- 6H-SiC (P63mc), +2% biaxial strain in the (11-20) plane: Vashishta (force field) volume 11 Å³/atom [lab value: unstrained SiC (6-layer polytype, P63mc): volume 10.36 Å³/atom (diffraction)]